Computed values

Ru$_5$Rh$_3$ [No. 38] / MACE-MPA-0 (machine-learned potential) / energy of formation 0.02 eV/atom
ScMgPd$_6$ [No. 123] / HSE / density of states within about 0.2 eV of the Fermi level 0.616 states/eV per atom
BeCu2GeS4 [I-42m] / HSE / calculated band gap 1.71 eV
CdZn$_3$Se$_3$Te [No. 156] / GGA-PBEsol / bulk modulus 55 GPa
Ba$_4$Si$_2$SeS$_7$ [No. 1] / rev-vdW-DF2 / mean electron mass 0.85 m_e
SrLaAg$_2$Ga$_2$ [No. 164], under uniaxial strain of +2.4% in the [11$\bar{2}$0] direction / PET-OMAD-S (machine-learned potential) / lowest optical phonon at the zone centre (negative if imaginary) 67.57 cm⁻¹
LiHfIrSi [No. 216] / r²SCAN / mean electron mass 0.48 m_e
Ni$_4$TeS$_3$ [No. 6] / r2SCAN+rVV10 / lattice constant a 6.260 Å / lattice constant b 3.628 Å / lattice constant c 6.383 Å / density 5.577 g/cm³ / mean distance to the nearest neighbour 2.200 Å / β of the conventional cell 109.6 °
Pb2GeSi5 [P3m1] / SCAN / density of states within about 0.2 eV of the Fermi level 0.140 states/eV per atom
MoRh [R-3m] / r²SCAN / volume 14.6 Å³/atom
KNaAsH [P3m1], on the lattice of KNaPH / HISS / calculated smallest direct gap 2.332 eV
MgScNO [No. 123] / PBEsol on HSE06 bands with spin–orbit coupling (remark: doubtful) / electron mobility at 300 K (mean over directions) 470.9 cm²/(V s) / electron mobility at 300 K (in the basal plane) 683.4 cm²/(V s) / electron mobility at 300 K (along c) 45.85 cm²/(V s) / hole mobility at 300 K (along c) 38.52 cm²/(V s)
Rb2ZnGeTe4 [I-42m] / PET-OMAD-S (machine-learned potential) / elastic constant C44 9.28 GPa / Poisson's ratio (Hill average) 0.259 / longitudinal speed of sound in a polycrystal 2.583 km/s / transverse speed of sound in a polycrystal 1.473 km/s / elastic Debye temperature 152.2 K
anti-Ruddlesden–Popper Ca$_4$As$_2$O [No. 139] / HSE / calculated smallest direct gap 2.256 eV
cyclohexaselenium (Se), under 8 GPa pressure / r2SCAN+D3(BJ) / volume 21.3 Å³/atom; vs lab value: Se (R-3) at ambient pressure: volume 27.51 Å³/atom (diffraction)
Rb$_4$RhO$_4$ [No. 12] / GGA-PBEsol / elastic Debye temperature 216.9 K